Calculations on Sc2YGaN4 (space group C2/m, no. 12) with PET-OMat-S (machine-learned potential) yield an average volume per atom of 12.0 Å³/atom.
Calculations on BaIrRhB2 (space group F222, no. 22) with HSEsol yield an average volume per atom of 17.1 Å³/atom.
Calculations on La3YS6 (space group P3m1, no. 156) with vdW-DF3-opt2 yield an average volume per atom of 25.4 Å³/atom.
With mBEEF, we obtain for SrCa4CdSe6 (space group C2/m, no. 12) (biaxially strained by -1.2% in the (010) plane) an average volume per atom of 26.7 Å³/atom.
Calculations on BaMoN2 (space group P4/nmm, no. 129) with DFT (PBEsol) yield an average volume per atom of 15.9 Å³/atom.
Calculations on Ba2IrNiO6 (space group Fm-3m, no. 225) with DFT (PBEsol) yield an average volume per atom of 12.6 Å³/atom.
Calculations on ZrNiCuAl (space group P-3m1, no. 164) with r2SCAN meta-GGA yield an average volume per atom of 14.9 Å³/atom.
With MACE-MPA-0 (machine-learned potential), we obtain for CaTi2O5 (space group C2, no. 5) an average volume per atom of 12.3 Å³/atom.
Calculations on tantalum monoboride (TaB) (space group Cmcm, no. 63) (ε_[001] = +0.75%, uniaxial) with HSE06 hybrid DFT yield an average volume per atom of 11.2 Å³/atom. Experimentally, unstrained TaB (Cmcm) has a volume of 11.21 Å³/atom (diffraction).
With r2SCAN+D3(BJ)-ATM, we obtain for In5Ga2P5As2 (space group R3m) (-1.5% biaxial strain in the (0001) plane) an average volume per atom of 24.1 Å³/atom.
With DFT (PBEsol), we obtain for LiAgNb2O6 (space group R3, no. 146) an average volume per atom of 11.5 Å³/atom.
With HSE06 hybrid DFT, we obtain for MgTiRuIr (space group Imm2, no. 44) an average volume per atom of 14.4 Å³/atom.
With DFT (PBEsol), we obtain for Fe6Al3VSi2 (space group Cmmm) (-0.8% uniaxial strain along [001]) an average volume per atom of 10.9 Å³/atom.
With HSE06 hybrid DFT, we obtain for SrBiAsO6 (space group P312) an average volume per atom of 14.1 Å³/atom.
Calculations on ordered Ga0.25Al0.75N (space group C2/m, no. 12) (biaxially strained by -1% in the (001) plane) with OFR2 yield an average volume per atom of 8.5 Å³/atom.
Calculations on GaAlP2 (space group P-4m2) (-0.8% biaxial strain in the (110) plane) with DFT (PBEsol) yield an average volume per atom of 20.1 Å³/atom.